| crystal | symmetry | system | functional | remark | result |
|---|---|---|---|---|---|
| GaAl3O6 | Imm2 | - | hybrid DFT (HSE06) | - | density 4.27 g/cm³; energy above competing phases 66 meV/atom |
| TaCo | Pm-3m | - | DFT (r2SCAN) | - | energy above competing phases -59 meV/atom; states at Fermi level 0.28 per eV per atom |
| Nb2GeC MAX phase | - | - | r²SCAN+rVV10 | - | shear modulus 110 GPa; Young's modulus 282 GPa |
| TiWO2(PO4)2 | Pmn21 | element: O | r²SCAN+U | - | energy of a vacancy of O in a face 3.44 eV |
| SrCa3Lu8O16 | Pmn21 | site: Ca1 | a calculation of Ce³⁺'s light (r²SCAN+U ΔSCF and a learned potential's force constants) | - | width of each of Ce³⁺'s two emission bands at 300 K 227 meV |
| Y3NbO7 | C2221 | - | DFT (r2SCAN) | - | volume 13.3 Å³ per atom |
| RbKAl2Ta2O6F6 | Cm | helium at an interstitial site | DFT (r2SCAN) | in a cell of 18 atoms | binding energy of one added He atom -0.19 eV; volume that one added He atom takes up 2.6 Å³ |
| Lu2AgGa | Fm-3m | (331) surface | DFT (r2SCAN) | - | surface energy 1.32 J/m² |
| LiMgNiZn3 | P63mc | - | hybrid DFT (HSE06) | - | density 5.23 g/cm³; energy above competing phases 39 meV/atom |
| Mg3Ni4P4 | Immm | (011) surface, non-spin-polarized | DFT (r2SCAN) | - | work function 4.28 eV |
| Y19Ir4In17 | P4/m | - | DFT (r2SCAN) | the magnetic order is undecided | largest atomic moment 0.23 μB; magnetisation 0.01 T; size of the spin polarisation at Fermi level 5 %; lead of parallel spins over the best other order 3 meV per magnetic atom |
| Ba2Y2Bi3 | R-3m | - | r²SCAN+rVV10 | - | volume 40.7 Å³ per atom |
| C4H4O4N4 | Pna21 | - | r²SCAN+rVV10 | - | bulk modulus 15 GPa |
| MgNi10Pt17Ag8 | P-3m1 | - | DFT (r2SCAN) | the magnetic order is undecided | net magnetic moment 0.00 μB per atom |
| Pd20In4B3 | P-3m1 | (10-12) surface | DFT (r2SCAN) | - | work function 4.54 eV |
| KTl4In5Se10 | I4/mcm | - | r²SCAN+rVV10 | - | volume 27.9 Å³ per atom |